Compound, Space group, Case, Theory, Remark, Result, experiment
monoclinic PbTh2O5, C2/m, -, HSE06 hybrid DFT, -, calculated E_g 3.98 eV, -
cubic Tm3S4, Pm-3m, -, DFT (PBE), 4f levels left out, calculated E_g 0.00 eV, -
monoclinic Sr2Ir2GeAs, P2_1, -, r2SCAN meta-GGA, -, theoretical density 8.28 g/cm3; energy relative to competing phases 80 meV/atom; energy of cohesion 4.87 eV atom⁻¹; D(E_F) 0.54 per eV per atom, -
murdochite-type Mg6MnO8, -, -, PBEsol+DMFT at 600 K, -, magnetic-ion share of the DOS at whichever edge of that gap has the smaller share 68 %, -
triclinic Y6NiI10, P-1, -, DFT (PBE), -, calculated minimum direct band gap 0.61 eV, -
monoclinic Cs3Ag4C16Cl7, Pm, -, r²SCAN+rVV10, -, formation energy per atom -0.60 eV atom⁻¹, -
orthorhombic Li3Zn2B2O5(BO3), Amm2, -, HSE06 hybrid DFT, -, calculated minimum direct band gap 5.52 eV, -
tetragonal Sr2IBrF2, P4mm, -, r²SCAN+rVV10, -, volume per atom 23.8 Å3/atom, -
tetragonal Ti2Be, P4/nmm, -, r²SCAN+rVV10, -, theoretical density 3.96 g/cm3; energy of cohesion 4.31 eV atom⁻¹; D(E_F) 1.005 per eV per atom, -
tetragonal CsLiMgTe2, I-4m2, -, HSEsol, -, calculated E_g 3.13 eV, -
rhombohedral Al3O3N, R-3m, -, r2SCAN meta-GGA, -, formation energy per atom -2.77 eV atom⁻¹, -
NaNpF6, Fm-3m, -, r2SCAN meta-GGA, -, volume per atom 20.5 Å3/atom, -
double perovskite Cs2NaScBr6, Fm-3m, -, r2SCAN meta-GGA, -, net spin moment 0.00 μ_B/atom, -
tetragonal RbCoF4, P4/mmm, -, r²SCAN+U, -, highest magnetic moment on any atom 3.09 μB; μ_0M 0.00 T; energetic preference for ferromagnetism over the lowest-lying alternative ordering -140 meV per magnetic atom, -
triclinic PbAuF8, P1, treated as non-magnetic, r2SCAN meta-GGA, -, theoretical density 5.92 g/cm3; energy of cohesion 2.84 eV atom⁻¹, -
monoclinic ReNiOs, P2_1/m, -, r2SCAN meta-GGA, -, formation energy per atom -0.07 eV atom⁻¹, -
cubic CsICl2, Pa-3, -, "r²SCAN+rVV10, from the elastic constants", -, longitudinal elastic wave velocity of the polycrystalline aggregate 1.99 km/s; S-wave velocity V_S of the polycrystalline aggregate 0.83 km/s; θ_D from the elastic constants C_ij 79 K, -
rhombohedral Bi2Sn2TeCl5, R-3m, -, r²SCAN+rVV10, -, volume per atom 30.6 Å3/atom, -
cubic Mg6Ni8Zn8Ge7, Fm-3m, -, r2SCAN meta-GGA, -, theoretical density 6.46 g/cm3; energy relative to competing phases 192 meV/atom; energy of cohesion 3.08 eV atom⁻¹; D(E_F) 0.35 per eV per atom, -
tetragonal RaBe2SeBr4, P-42_1m, -, HSE06 hybrid DFT, -, calculated minimum direct band gap 3.95 eV, -
monoclinic CdNiF5, C2/c, -, r²SCAN+U, -, theoretical density 4.77 g/cm3; energy relative to competing phases 13 meV/atom, -
hexagonal KPbLuF6, P-6, -, DFT (PBE), -, formation energy per atom -3.18 eV atom⁻¹, -
Ag2Se, Pnma, start: HSE06, GW (G₀W₀@HSE06), -, calculated E_g 0.34 eV, "Ag2Se (orthorhombic, P212121): band gap 0.15 eV"
trigonal Na2SnTeO6, P-31c, -, the RPA on the volume (on PBEsol's orbitals), -, RPA atomic volume 13.27 Å3/atom, Na2SnTeO6 (P21/c): volume 11.35 Å³/atom (diffraction)
La2Rh3Ga, R-3m, -, r2SCAN meta-GGA, -, net spin moment 0.00 μ_B/atom, -
orthorhombic PbLuCuTe3, Cmcm, -, r²SCAN+rVV10, -, theoretical density 8.21 g/cm3; energy relative to competing phases 24 meV/atom; energy of cohesion 4.02 eV atom⁻¹, -
tetragonal SrFe2PdO5, P4/mbm, -, r2SCAN meta-GGA, -, volume per atom 11.7 Å3/atom, -
trigonal RbFeIO6, P312, -, r2SCAN meta-GGA, -, theoretical density 4.34 g/cm3; energy relative to competing phases 12 meV/atom; energy of cohesion 3.66 eV atom⁻¹, -
rhombohedral NaAlPCl7, R3, -, DFT (PBE), -, formation energy per atom -1.28 eV atom⁻¹, -
CeZr2O6, P42/nmc, -, r2SCAN meta-GGA, -, modulus of elasticity in shear 65 GPa; Young modulus 174 GPa, -
cubic Ac2NiFeO6, Fm-3m, -, r²SCAN+U, -, formation energy per atom -2.66 eV atom⁻¹, -
triclinic KSi3AsS5, P1, -, r2SCAN meta-GGA, -, theoretical density 2.55 g/cm3; energy relative to competing phases 70 meV/atom; energy of cohesion 4.00 eV atom⁻¹, -